DFT results

Compound & Space group & Case & experiment & Method & Remark & Result \\
\hline
LaSc₂N₃ & P3̄m1, No. 164 & - & - & PET-OMAD-S (machine-learned potential) & - & bulk modulus 158 GPa \\
Ni₂PCl & P4̄m2, No. 115 & biaxial ε_∥ = +3%, (001) plane & - & WC & - & volume 15.3 Å³/atom \\
InB3N2As2 & Pmm2 & - & - & rVV10 & - & volume 15.3 Å³/atom \\
CsLiCoF4 & P4/mmm & at 4.5 GPa & - & r2SCAN+rVV10 & - & largest spin moment on one atom 2.498 μB \\
CoNiI₄ & C2/m, No. 12 & biaxial ε_∥ = +3%, (100) plane & - & vdW-DF-C09 & - & net magnetic moment 0.51 μB/atom \\
ordered Mg₀.₇₅Zn₀.₂₅Se & P4̄3m, No. 215 & keeping the ZnCd₃Se₄ lattice & - & PBEsol & - & bulk modulus 41 GPa \\
Ge₂ZrSiO₆ & Amm2, No. 38 & - & - & HSE06@PBE & - & calculated smallest direct gap 4.307 eV \\
WAs₂ & C2/m, No. 12 & keeping the NbAs₂ lattice & - & r2SCAN+rVV10 & - & density of states within about 0.2 eV of the Fermi level 0.430 states/eV per atom \\
ScTaO₄ & C2/c, No. 15 & - & - & HSEsol & - & calculated band gap 5.28 eV \\
CuCNS & P63mc & - & band gap = 3.6 eV & GW (G₀W₀@PBE) & - & calculated band gap 3.15 eV \\
cubic GaAs & - & - & highest zone-centre phonon = 269.1 cm⁻¹ (polycrystal, 295 K, micro-Raman) & PET-OMat-S (machine-learned potential) & without LO-TO splitting & highest zone-center phonon frequency 252 cm-1 \\
BN & Fmm2, No. 42 & -2.4% uniaxial deformation along [100] & unstrained BN (hexagonal, AA' stacking, P63/mmc): highest zone-centre phonon = 1367 cm⁻¹ (infrared spectroscopy) & GFN1-xTB (tight binding) & without LO-TO splitting & highest zone-center phonon frequency 1320 cm-1 \\
GdRu12C6 & R-3m & - & - & PBE+U & - & volume 12.2 Å³/atom \\
WMoTe4 & - & sheet, +0.8% biaxial strain in its plane & - & RPBE & doubtful: the k-points may have missed a band edge, or a crossing of bands & ionization energy 4.78 eV \\
MgIn2O4 & I4/mmm & - & - & MACE-MPA-0 (machine-learned potential) & - & formation energy -1.62 eV/atom \\
CuBr₂ & - & two-dimensional structure & - & PBEsol & - & largest spin moment on one atom 0.000 μB \\
HgTe & P63/mmc & - & HgTe (zincblende, F-43m): band gap = 0.0 eV (298 K, zero-gap, direct) & r2SCAN & - & calculated band gap 0.00 eV \\
Zn2STe & P3m1 & -1.5% biaxial strain in the (11-20) plane & - & PBEsol & - & volume 23.1 Å³/atom \\
hexagonal ZnSe & - & - & band gap = 2.8 eV (wurtzite, 0 K, direct) & PBE0@PBE & - & calculated band gap 3.12 eV \\
NbMoPt₆ & P6̄m2, No. 187 & - & - & SevenNet-0 (machine-learned potential) & - & formation energy -0.50 eV/atom \\
wurtzite InAs & P6₃mc, No. 186 & +3% (0001) biaxial strain, out-of-plane dimension fixed & InAs (P63mc): highest zone-centre phonon = 217.2 cm⁻¹ (nanostructure, 78 K, Raman scattering) & PBE & without LO-TO splitting & highest zone-center phonon frequency 183 cm-1 \\
Zn2SnSiO6 & P21/c & - & - & SevenNet-0 (machine-learned potential) & without LO-TO splitting & highest zone-center phonon frequency 746 cm-1 \\
cubic perovskite SrHfO₃ & - & - & SrHfO3 (orthorhombic perovskite, Pnma): longitudinal speed of sound = 6118 m/s (ceramic, 298 K, 91% dense, ultrasonic pulse-echo), transverse speed of sound = 3531 m/s (ceramic, 298 K, 91% dense, ultrasonic pulse-echo), Debye temperature = 490 K (ceramic, from elastic constants, 91% dense, ultrasonic pulse-echo) & PET-MAD-S 1.6+D3(BJ) (machine-learned potential) & - & longitudinal speed of sound in a polycrystal 6.452 km/s; transverse speed of sound in a polycrystal 3.788 km/s; elastic Debye temperature 520.8 K \\
NbZrCrN₃ & I4mm, No. 107 & biaxial ε_∥ = -1%, (001) plane & - & PBE & - & net magnetic moment 0.00 μB/atom \\
In₂GaPAs₂ & Cm, No. 8 & under uniaxial strain of +1% in the [001] direction, other dimensions fixed & - & PBEsol & - & energy relative to the unstrained cell 0.830 meV/atom; uniaxial stress, positive in tension 1.080 GPa \\
SiTeO₄ & Cmmm, No. 65 & - & - & HSE06@PBE & - & calculated band gap 1.17 eV \\
Th2Co17 & R-3m & +1.5% uniaxial strain along [11-20] & - & CHGNet 0.3.0 (machine-learned potential) & - & volume 12.9 Å³/atom \\
ordered ZnTe₀.₂₅Se₀.₇₅ & P4̄3m, No. 215 & - & - & GLLB-SC & - & calculated smallest direct gap 1.913 eV \\
Ta₂WMoSe₈ & Pmm2, No. 25 & biaxial ε_∥ = +3.6%, (010) plane & - & AM05 & doubtful & density of states within about 0.4 eV of the Fermi level 0.462 states/eV per atom \\
HgAlW₂O₈ & C2/c, No. 15 & - & - & PBEsol & - & density of states within about 0.4 eV of the Fermi level 0.223 states/eV per atom \\
Sn3N4 & P31c & - & - & r2SCAN & - & mean electron effective mass 0.11 m_e \\
GaBCO & - & two-dimensional structure & - & PET-OMat-S (machine-learned potential) & - & lowest optical phonon at the zone centre (negative if imaginary) -59.56 cm⁻¹ \\